Simulation summary

HgCdGeS₄ in I4̄
functional: HSE06+D3
calculated VBM–CBM gap: 2.70 eV

SrBe₂N₂ (strontium beryllium nitride) in I4/mcm
functional: r2SCAN
calculated VBM–CBM gap: 2.33 eV

KYSiS₄ in P2₁
functional: HSE06
calculated VBM–CBM gap: 3.87 eV

Pd5Se4 in C2/m
functional: r2SCAN
calculated VBM–CBM gap: 0.00 eV

Fe₂Si₄O₁₁ in P1̄
functional: r²SCAN+U+rVV10
calculated VBM–CBM gap: 2.79 eV

CuCdSCl in Pmmn
functional: HSE06
calculated VBM–CBM gap: 1.24 eV

LiPt₁₄TcO₁₆ (lithium platinum technetium oxide) in P1̄
functional: r2SCAN
calculated VBM–CBM gap: 0.00 eV

Li₃Zn₂SbO₆ in C2/m
functional: HSE06
calculated VBM–CBM gap: 4.57 eV

ScInSnS₃ (scandium indium tin sulfide) in P2₁/m
functional: r²SCAN+rVV10
calculated VBM–CBM gap: 0.99 eV

CaZnGa₄O₈ (calcium zinc gallium oxide) in F4̄3m
functional: HSE06
calculated VBM–CBM gap: 4.27 eV

TlBi8In2RhTa4O28 in P1
functional: HSE06
calculated VBM–CBM gap: 3.18 eV

U₂SbN₂ in I4/mmm
functional: HSE06
calculated VBM–CBM gap: 0.00 eV

Ca3SbAs in Pnma
functional: HSE06
calculated VBM–CBM gap: 1.66 eV

CsIn₂GaSb₂Te₂ in I4̄m2
functional: G0W0 with spin-orbit coupling
calculated VBM–CBM gap: 0.85 eV

Li₂Mg₃ZrO₆ (lithium magnesium zirconium oxide) in C2/m
functional: HSE06
calculated VBM–CBM gap: 6.33 eV

Li2Y2ScAlP2N8 in P-4
functional: PBE0
calculated VBM–CBM gap: 4.62 eV

YbMgHf2S6 in C2/m
functional: HSE06
calculated VBM–CBM gap: 1.20 eV

cadmium monosulfide in P4₂/mnm
functional: HSE06
calculated VBM–CBM gap: 2.33 eV
lab value: CdS (hexagonal (greenockite)): band gap 2.42 eV (direct)

stannic sulfide in R3̄m
functional: G0W0 with spin-orbit coupling
calculated VBM–CBM gap: 2.24 eV
lab value: SnS2 (hexagonal, P-3m1): band gap 2.3 eV

RuBO₃ in R3̄c
functional: HSE06
calculated VBM–CBM gap: 2.30 eV

Ba₂ZnGa₂N₄ (barium zinc gallium nitride) in P2₁/c
functional: r2SCAN
calculated VBM–CBM gap: 2.01 eV

SiSe in P21/c
functional: HSE06 with spin-orbit coupling
calculated VBM–CBM gap: 1.02 eV

AgHg₂GaTe₄ (silver mercury gallium telluride) in I4̄2m
functional: HSE06+D3
calculated VBM–CBM gap: 0.73 eV

SrCa₂CuZn₂Si₃ in Cmcm
functional: LDA
calculated VBM–CBM gap: 0.00 eV

Nb-Zn-Al compound NbZnAl₂ in P4/mmm
functional: r2SCAN
calculated VBM–CBM gap: 0.00 eV

Mn2FeN3 in Cmcm
functional: r2SCAN
calculated VBM–CBM gap: 0.00 eV

Hf-Ta-Pd compound HfTaPd₆ in P6₃/mmc
functional: r2SCAN
calculated VBM–CBM gap: 0.00 eV

lithium selenoindate in P4̄m2
functional: HSE06
calculated VBM–CBM gap: 2.20 eV
lab value: LiInSe2 (Pna21): band gap 2.83 eV (300 K, UV-vis-NIR transmission)

W₃Te₂Se₄ in P3m1
functional: G0W0 with spin-orbit coupling
calculated VBM–CBM gap: 0.59 eV

TiGe₂O₄ in P4₂/mbc
functional: HSE06
calculated VBM–CBM gap: 1.59 eV

arsenic in P3̄m1
functional: r²SCAN+rVV10
calculated VBM–CBM gap: 0.00 eV
lab value: As (amorphous): band gap 1.18 eV (300 K)

Nb₂MoSiTe₆ in Pnma
functional: HSE06
calculated VBM–CBM gap: 0.80 eV